Experimentally, YAu (Pm-3m) has a volume of 22.54 Å³/atom (diffraction).
Q: What does r2SCAN give for B2 YAu in Pm-3m, no. 221?
A: The volume is 23.1 Å³ per atom.